Calculated properties

[PBEsol] cubic germanium monotelluride: volume = 26 A^3/atom; vs observed: volume = 27.16 Å³/atom (diffraction)